Computed values

At the RPBE level, copper zinc tin selenide (space group I-42m, No. 121) (remark: without LO-TO splitting) shows a top optical phonon of 206 cm-1. In the lab, Cu2ZnSnSe4 (I-4) shows a highest zone-centre phonon of 236 cm⁻¹ (powder, Raman).

According to r2SCAN0, KEuGeS4 (space group P21) (remark: without LO-TO splitting) has a top optical phonon of 435 cm-1.

At the PET-OMat, harmonic, on a structure that the potential relaxed and DFT didn't level, cassiterite (stannic oxide) (remark: without LO-TO splitting) shows a top optical phonon of 704 cm-1. When it is measured, the highest zone-centre phonon is 782 cm⁻¹ (rutile, single crystal, B2g).

At the revPBE+D3 level, w-indium(III) nitride (remark: without LO-TO splitting) shows a top optical phonon of 559 cm-1. As measured, InN (F-43m) has a highest zone-centre phonon of 457 cm⁻¹ (film, Raman scattering).

At the PET-OMat, harmonic, on a structure that the potential relaxed and DFT didn't level, sulvanite (VCu3S4) (remark: without LO-TO splitting) shows a top optical phonon of 437 cm-1.

According to r2SCAN, harmonic, yttrium vanadate (space group I4_1/amd, No. 141) (remark: without LO-TO splitting) has a top optical phonon of 914 cm-1. When it is measured, the highest zone-centre phonon is 892 cm⁻¹ (Raman scattering).

At the revPBE level, tetragonal bismuthyl iodide (remark: it relaxed far from the starting structure; without LO-TO splitting) shows a top optical phonon of 440 cm-1.

At the rVV10 level, BaMnO3 (space group P63mc) (remark: without LO-TO splitting) shows a top optical phonon of 636 cm-1. As measured, BaMnO3 (P63mc) has a highest zone-centre phonon of 660 cm⁻¹ (single crystal, 295 K, Raman).

According to PET-OMAD, harmonic, on a structure that the potential relaxed and DFT didn't, boron nitride (space group F-43m, No. 216) (remark: without LO-TO splitting) has a top optical phonon of 1030 cm-1. Experiment gives it a highest zone-centre phonon of 1054 cm⁻¹.

At the r2SCAN+D4 level, cobalt metatitanate (space group R-3, No. 148) (remark: without LO-TO splitting) shows a top optical phonon of 683 cm-1. As measured, it has a highest zone-centre phonon of 693 cm⁻¹ (ilmenite, single crystal, 300 K, polarized Raman scattering).

At the r2SCAN+D4 level, Sn4As3 (space group R-3m, No. 166) (remark: without LO-TO splitting) shows a top optical phonon of 173 cm-1. In experiments on Sn4As3 (R3m), the highest zone-centre phonon is 178 cm⁻¹ (single crystal, polarized Raman).

At the OFR2 level, B1 strontium sulphide (remark: without LO-TO splitting) shows a top optical phonon of 188 cm-1. When SrS (Fm-3m) is measured, the zone-centre TO phonon is 185 cm⁻¹.

At the vdW-DF2 level, rocksalt rubidium bromide (space group Fm-3m, No. 225) (remark: without LO-TO splitting) shows a top optical phonon of 90 cm-1. Experimentally, RbBr (Fm-3m) has a highest zone-centre phonon of 88 cm⁻¹ (film, far-infrared transmission).

According to SCAN, monoclinic bismuth manganese trioxide (space group C2/c, No. 15) (remark: without LO-TO splitting) has a top optical phonon of 586 cm-1. Experiment gives it a highest zone-centre phonon of 628 cm⁻¹ (monoclinic distorted perovskite, single crystal, 10 K, infrared reflectivity).

According to vdW-DF2, rubidium hexafluorozirconate (space group P-3m1, No. 164) (remark: without LO-TO splitting) has a top optical phonon of 543 cm-1.

According to HSE06, rocksalt silver monofluoride (space group Fm-3m, No. 225) (remark: without LO-TO splitting) has a top optical phonon of 158 cm-1. Experimentally, it has a zone-centre TO phonon of 5.1 THz (NaCl structure).

At the MS2 level, spinel silver(I) molybdate (remark: without LO-TO splitting) shows a top optical phonon of 853 cm-1. As measured, it has a highest zone-centre phonon of 873 cm⁻¹ (powder, micro-Raman).

At the PBE level, monoclinic KYbW (remark: without LO-TO splitting) shows a top optical phonon of 899 cm-1.

At the SCAN level, rocksalt titanium mononitride (remark: without LO-TO splitting) shows a top optical phonon of 531 cm-1.

According to PBE+U, perovskite KCoF3 (space group Pm-3m) (remark: without LO-TO splitting) has a top optical phonon of 385 cm-1. In experiments on KCoF3 (Pm-3m), the highest zone-centre phonon is 422.9 cm⁻¹ (infrared reflectivity fit).

At the LDA level, cadmium silicon diphosphide chalcopyrite (remark: without LO-TO splitting) shows a top optical phonon of 482 cm-1.

At the PBE0 level, cubic zirconium oxide (space group Fm-3m, No. 225) (remark: without LO-TO splitting) shows a top optical phonon of 581 cm-1. In the lab, ZrO2 (monoclinic, P21/c) shows a highest zone-centre phonon of 757 cm⁻¹ (highest Raman-active mode, Raman spectroscopy).

At the revPBE level, brucite (magnesium dihydroxide) (remark: without LO-TO splitting) shows a top optical phonon of 3793 cm-1. Experimentally, it has a highest zone-centre phonon of 3698 cm⁻¹ (brucite, powder, FTIR).

At the rVV10 level, wurtzite BeO (space group P63mc) (remark: without LO-TO splitting) shows a top optical phonon of 866 cm-1. Measurements on BeO (P63mc) find a highest zone-centre phonon of 1097 cm⁻¹ (bromellite, Raman).

At the SCAN level, matlockite-type bismuthyl chloride (remark: without LO-TO splitting) shows a top optical phonon of 482 cm-1.

At the r2SCAN+U, harmonic level, CrSc3O6 (space group R-3, No. 148) (remark: without LO-TO splitting) shows a top optical phonon of 698 cm-1.

According to HSEsol, CsCl-type caesium iodide (space group Pm-3m, No. 221) (remark: without LO-TO splitting) has a top optical phonon of 56 cm-1. Experimentally, it has a highest zone-centre phonon of 63.71 cm⁻¹ (measured phonon dispersion).

According to optB86b-vdW, alpha-sodium tetrathiophosphate (remark: without LO-TO splitting) has a top optical phonon of 537 cm-1. Experiment gives it a highest zone-centre phonon of 570 cm⁻¹ (powder, 100 K, Raman).

According to revPBE, zinc-blende ZnSe (space group F-43m) (remark: without LO-TO splitting) has a top optical phonon of 187 cm-1. In experiments on it, the highest zone-centre phonon is 207 cm⁻¹ (zincblende, Raman scattering).

According to PBEsol, zinc-blende InAs (space group F-43m) (remark: without LO-TO splitting) has a top optical phonon of 209 cm-1. Experiment gives it a highest zone-centre phonon of 217 cm⁻¹ (at room temperature, by Raman scattering).

According to r2SCAN, harmonic, scheelite-type barium molybdate(VI) (remark: without LO-TO splitting) has a top optical phonon of 908 cm-1. Experiment gives BaMoO4 (I41/a) a highest zone-centre phonon of 892 cm⁻¹ (spontaneous Raman).

According to optB86b-vdW, rocksalt lithium hydride (remark: without LO-TO splitting) has a top optical phonon of 588 cm-1. Measurements on LiH (Fm-3m) find a highest zone-centre phonon of 592.4 cm⁻¹.